Computed values

When EuZnSbF [P4/nmm] (+2.25% shear strain between [001] and [100]) is calculated with HSE, the net magnetic moment μ is 1.75 μ_B/atom. We ran M06-SX on Pb6S5Se [C2/m] (-0.8% uniaxial strain along [100]) and found that its theoretical Eg is 0.83 eV. We ran MVS on tetragonal β-Bi2O3 (+1% biaxial strain in the (001) plane) and found that its theoretical smallest valence-to-conduction band gap at the same k-point is 2.343 eV. When unstrained Bi2O3 (β, tetragonal, P-421c) is measured, the band gap is 2.58 eV. When inverse perovskite Ti3InN (-0.8% uniaxial strain along [001]) is calculated with WC, the strain energy per atom is -0.153 meV atom⁻¹ and the stress along the uniaxial loading direction (positive for tension) is -0.007 GPa. When ordered W0.25Mo0.75P1.5Sb0.5 [Cm] is calculated with r²SCAN, the mean density of states in a window of roughly ±0.4 eV centred on EF is 0.193 states/eV per atom. When Cu3FeSe2S2 [Cmm2] is calculated with BEEF-vdW (remark: doubtful: it includes the strain energy of another functional's geometry), the E_form is -0.25 eV/atom. We ran GGA-PBEsol on W16AgAu [C2/m] and found that its θD from the mean sound velocity is 302.8 K. When RbTiBr3 [P6_3/mmc] (-1.6% biaxial strain in the (11-20) plane) is calculated with DFT-LDA (remark: doubtful), the spin polarisation in the vicinity of the Fermi level is 67.04 %. When NiSeO4 [Cmcm] is calculated with GGA-PBEsol (remark: not the ground state), the E_form is -0.66 eV/atom. When ordered Hf0.5Zr0.5SnO4 [Pm] is calculated with SevenNet-l3i5 (machine-learned potential) (remark: without LO-TO splitting), the highest Γ-point phonon frequency is 657 1/cm. We ran optB88-vdW on BaCu2O2 [I4_1/amd] (+3% biaxial strain in the (001) plane, other dimensions held) and found that its strain energy per atom is 12.43 meV atom⁻¹ and its mean in-plane stress (negative in compression) is 3.725 GPa. When FePt3 [P4/mmm] is calculated with PET-OMat-S (machine-learned potential) (remark: not the ground state), the average volume per atom is 14.3 A^3/atom. In the lab, FePt3 (Pm-3m) shows a volume of 14.42 Å³/atom (diffraction).